First-principles data

| Compound | Symmetry | Case | expt. | Functional | Average volume per atom [A^3/atom] |
|---|---|---|---|---|---|
| rhombohedral RbLaO2 | R-3m | - | volume 19.82 Å³/atom (diffraction) | r²SCAN+U | 19.8 |
| LiMgSbO4 | C2/m | - | - | DFT-r2SCAN | 10.4 |
| trigonal Cs2LiAgF6 | P-3m1 | - | - | DFT-r2SCAN | 17.8 |
| hexagonal LuHBr2 | P6_3/mmc | - | - | r²SCAN+rVV10 | 20.9 |
| tetragonal KIrP2 | I-42d | - | - | DFT-r2SCAN | 25.8 |
| Li3CuS2 | R-3c | - | - | DFT-r2SCAN | 16.2 |
| orthorhombic TiNiBe | Pnma | no spin | - | DFT-r2SCAN | 11.6 |
| monoclinic AgTi(PO4)2 | C2/m | - | - | DFT-r2SCAN | 12.3 |